Simulation summary

litharge (PbO) was studied in LDA, where its volume equals 18.9 Å³/atom. In the lab, it shows a volume of 19.64 Å³/atom (2 K, diffraction). Within AM05, CoLiF4 (P21/c) (remark: not the ground state) is found to have a volume of 11.0 Å³/atom. When it is measured, the volume is 10.65 Å³/atom (diffraction). Within PBEsol, ZnMgSiO4 (I212121) (+0.5% uniaxial deformation along [010]) is found to have a volume of 11.4 Å³/atom. Within PET-OMAD-S (machine-learned potential), WTa3C2N2 (Cm) (biaxial ε∥ = -1.2%, (100) plane) is found to have a volume of 10.5 Å³/atom. In4PBi3 (Amm2) (+1% uniaxial deformation along [010]) was studied in MACE-MPA-0 (machine-learned potential), where its volume equals 29.0 Å³/atom. Pb5Ge11 (P3m1) was studied in LDA, where its volume equals 26.3 Å³/atom. Within CHGNet 0.3.0 (machine-learned potential), AlBN2 (P3m1) (+2.4% uniaxial deformation along [0001]) is found to have a volume of 8.3 Å³/atom. Within MACE-MPA-0 (machine-learned potential), HfGeSi2O8 (P3m1) (under 3 GPa pressure) is found to have a volume of 20.7 Å³/atom. Within revPBE, fluorite TiO2 (Fm-3m) is found to have a volume of 9.6 Å³/atom. Experiment gives TiO2 (P42/mnm) a volume of 10.41 Å³/atom (diffraction). Within PET-OMat-S (machine-learned potential), Al2PSb (R-3m) is found to have a volume of 19.8 Å³/atom. Cd3HgS2Se2 (P3m1) (biaxial ε∥ = +1%, (0001) plane) was studied in PBEsol, where its volume equals 26.9 Å³/atom. Within PET-OMat-S (machine-learned potential), CoNiSi (F-43m) is found to have a volume of 12.8 Å³/atom.